Simulation summary

When NdCrOSe2 (C2/m) is calculated with HSE06 hybrid DFT (remark: 4f levels left out), the computed least direct gap is 1.07 eV.
We ran HSE06 hybrid DFT on LaSc₃Te₆ (C2/m) and found that its computed least direct gap is 1.90 eV, its density is 5.13 g/cm³ and its energy above competing phases is 3 meV/atom.
Experiment gives BiNbO4 (P-1) a band gap of 3.36 eV (powder, diffuse reflectance). When BiNbO₄ (C2/c) is calculated with r2SCAN+rVV10, the computed least direct gap is 2.97 eV.
We ran HSE06 hybrid DFT on CuSbTe₂ (C2/m) and found that its computed least direct gap is 0.72 eV.
We ran HSE06 hybrid DFT on AgMgBeAlTe₄ (Pc) and found that its computed least direct gap is 2.88 eV, its computed band gap with spin-orbit coupling is 2.63 eV, its density is 4.83 g/cm³ and its energy above competing phases is 20 meV/atom.
We ran HSE06 hybrid DFT on Ba₂AgCd₂V₃O₁₂ (I4₁/acd) and found that its computed least direct gap is 4.17 eV and its computed band gap with spin-orbit coupling is 4.12 eV.
When Mg₂Ti₃O₈ (P6₃mc) is calculated with r2SCANh, the computed least direct gap is 4.22 eV, the density is 3.79 g/cm³ and the energy above competing phases is 50 meV/atom.
We ran HSE06 hybrid DFT on KTl2Pt2Ir3Te10 (C2/m) and found that its computed least direct gap is 0.55 eV.
Experiment gives PbS0.5Se0.5 (alloy, Fm-3m) a band gap of 0.33 eV (300 K). We ran HSE06 hybrid DFT on Pb₂SeS (R3̄m) and found that its computed least direct gap is 0.82 eV, its density is 7.78 g/cm³ and its energy above competing phases is 5 meV/atom.
When Ge₃SiO₈ (P2₁/c) is calculated with r2SCAN meta-GGA, the computed least direct gap is 3.02 eV.
We ran HSE06 hybrid DFT on NaLaMn2As2O (P4/nmm) and found that its computed least direct gap is 1.73 eV.
In the lab, LaB3O6 (monoclinic, C2/c) shows a density of 4.18 g/cm³ (single crystal). We ran HSE06 hybrid DFT on LaB₃O₆ (Cc) and found that its computed least direct gap is 7.43 eV, its density is 5.12 g/cm³ and its energy above competing phases is 79 meV/atom.
When ThSb₂O₇ (Imma) is calculated with HSE06 hybrid DFT, the computed least direct gap is 3.72 eV, the density is 7.19 g/cm³ and the energy above competing phases is -5 meV/atom.
We ran HSE06 hybrid DFT on SnTa2MoTeSe2S3 (P-1) and found that its computed least direct gap is 0.94 eV.
When TiNb₃O₆ (R3̄) is calculated with HSE06 hybrid DFT, the computed least direct gap is 1.60 eV, the computed band gap with spin-orbit coupling is 1.39 eV, the density is 5.42 g/cm³ and the energy above competing phases is -61 meV/atom.
When LuTiTaO₆ (P2₁/c) is calculated with HSE06 hybrid DFT, the computed least direct gap is 5.27 eV, the density is 8.01 g/cm³ and the energy above competing phases is 3 meV/atom.
When CsInSi₇Te₁₂ (P1) is calculated with HSE06 hybrid DFT, the computed least direct gap is 2.52 eV, the computed band gap with spin-orbit coupling is 2.31 eV, the density is 3.32 g/cm³ and the energy above competing phases is 31 meV/atom.
We ran r2SCAN meta-GGA on Y₄GeSi₃O₁₄ (Pm) and found that its computed least direct gap is 5.50 eV.
When MgHgS₂ (C2/m) is calculated with HSE06 hybrid DFT, the computed least direct gap is 3.16 eV and the density is 5.16 g/cm³.
We ran PBE0 on RbTlEr₄Ta₂W₄O₂₄ (P2₁) (remark: 4f levels left out) and found that its computed least direct gap is 6.56 eV.
We ran HSE06+D3 on ZrTi₃O₈ (I4̄2d) and found that its computed least direct gap is 3.94 eV, its density is 4.26 g/cm³ and its energy above competing phases is 43 meV/atom.
When GaHf2(CN2)N3 (P-6m2) is calculated with HSE06 hybrid DFT, the computed least direct gap is 3.16 eV.
We ran HSE06 hybrid DFT on NaLiMo₂O₂Br₂F₈ (P1̄) and found that its computed least direct gap is 2.22 eV.
When Li5Cd4SnSb3 (P-42m) is calculated with r2SCAN meta-GGA, the computed least direct gap is 0.44 eV.
We ran r2SCAN+U on CuWO₄ (P1̄) and found that its computed least direct gap is 2.26 eV.
When Ga4O3(AsO4)2 (P1) is calculated with HSE06 hybrid DFT, the computed least direct gap is 4.21 eV.
When InMoO₃ (R3̄) is calculated with HSE06 hybrid DFT, the computed least direct gap is 2.14 eV and the density is 7.02 g/cm³.
When ZnBe₂N₂ (P3̄m1) (ISPIN = 1) is calculated with HSE06 hybrid DFT, the computed least direct gap is 5.11 eV and the density is 4.85 g/cm³.
When Na₂B₁₄P₂O₅N₁₄H₂ (P1̄) is calculated with HSE06 hybrid DFT, the computed least direct gap is 5.81 eV.
We ran HSE06 hybrid DFT on LiMgAlO₃ (Imm2) and found that its computed least direct gap is 7.04 eV.
We ran r2SCAN+rVV10 on PoO(SeO₃) (Pmc2₁) and found that its computed least direct gap is 3.37 eV.
We ran r2SCAN meta-GGA on PoO₃ (R3̄c) and found that its computed least direct gap is 0.65 eV.